{"compound": "FeSbAsS", "space_group": "P4/nmm", "method": "r2SCAN meta-GGA", "average DOS within approximately ±0.2 eV of the Fermi level [states/eV per atom]": 0.403, "spin polarization near the Fermi level [%]": -2.22, "largest on-site spin moment [μB]": 2.585}
{"compound": "potassium metaarsenate (KAsO₃)", "space_group": "Fd3̄m", "system": "under an applied pressure of 16 GPa", "method": "DFT (PBE)", "lattice parameter a [Å]": 9.736, "density ρ [g/cm3]": 4.664, "average nearest-neighbor distance [Å]": 1.973, "minimum first-shell distance around As [Å]": 1.853, "maximum first-shell bond length around arsenic [Å]": 1.853, "dilatation ΔV/V [%]": -9.931}
{"compound": "HfW₂Si₆", "space_group": "C2/m", "method": "DFT (PBE)", "average DOS within approximately ±0.2 eV of the Fermi level [states/eV per atom]": 0.219}
{"compound": "SiIn", "space_group": "I4̄m2", "method": "MS2", "calculated bandgap [eV]": 0.0}
{"compound": "ordered W₀.₂₅Mo₀.₇₅S₁.₇₅Se₀.₂₅", "space_group": "P3m1", "system": "biaxial ε∥ = +1%, (0001) plane", "method": "GFN1-xTB (tight binding)", "remark": "doubtful: it relaxed to a cell whose proportions differ from the given one's by over 8%", "E_strain [meV per atom]": 2.112, "average in-plane normal stress (+ tensile, − compressive) [GPa]": 1.880}
{"compound": "ordered PbS₀.₂Te₀.₈", "space_group": "I4/mmm", "system": "under an applied pressure of 1.5 GPa", "method": "HSEsol", "calculated minimum direct band gap [eV]": 0.532}
{"compound": "CrS2", "space_group": "P-3m1", "method": "rev-vdW-DF2", "formation energy per atom [eV per atom]": -0.7}
{"compound": "Ga₂La", "space_group": "P6/mmm", "system": "biaxial ε∥ = +0.5%, (0001) plane", "lab value": "unstrained Ga2La (P6/mmm): volume 23.79 Å³/atom (diffraction)", "method": "PET-OMat-S (machine-learned potential)", "atomic volume [Å3/atom]": 24}
{"compound": "ordered CuAl₀.₅Ga₀.₅O₂", "space_group": "P3̄m1", "method": "DFT (PBE)", "remark": "doubtful", "hole conductivity effective mass (directional harmonic mean) [m_0]": 4.095}
{"compound": "VTaO₅", "space_group": "P2₁/m", "method": "DFT (PBEsol)", "minimum first-shell distance around Ta [Å]": 1.887, "maximum first-shell bond length around tantalum [Å]": 2.225}
{"compound": "VBiLi₂O₆", "space_group": "R3", "method": "DFT (PBE)", "conduction-band effective mass [m_0]": 1.11}
{"compound": "AlGa₂In₃N₆", "space_group": "P3m1", "method": "PET-OMat-S+D3(BJ) (machine-learned potential)", "elastic stiffness c44 [GPa]": 57.52, "VRH Poisson's ratio": 0.293, "estimated Vickers hardness (empirical correlation) [GPa]": 10.77, "longitudinal sound velocity vl (polycrystalline) [km/s]": 6.295, "isotropic aggregate VS [km/s]": 3.406, "Debye temperature derived from elastic moduli [K]": 476.5}